DFT results

1. sodium platinum telluride NaPt2Te3 (P-3m1): r2SCAN+rVV10 E_form -0.56 eV atom⁻¹
2. titanium tantalum selenide TiTaSe (P4/nmm): r2SCAN+D4 E_form -0.86 eV atom⁻¹
3. K2NiF4-type La2NiO4: r2SCAN E_form -2.96 eV atom⁻¹
4. As2La3Se (Immm): r2SCAN+rVV10 E_form -2.04 eV atom⁻¹
5. Cu3SbSe4 (Pmn21): r2SCAN E_form -0.22 eV atom⁻¹; vs observed: Cu3SbSe4 (I-42m): formation enthalpy -178.6 kJ/mol, or -0.2314 eV/atom (powder, 298 K, EMF)
6. Al2GeTe (P-4m2): r2SCAN E_form -0.26 eV atom⁻¹
7. wurtzite CdS (P63mc): HSE06+D3 E_form -0.74 eV atom⁻¹; vs observed: formation enthalpy -149.4 kJ/mol (hexagonal, 298 K)
8. B7BeFe8Li16O32 (C2): HSE06 E_form -2.14 eV atom⁻¹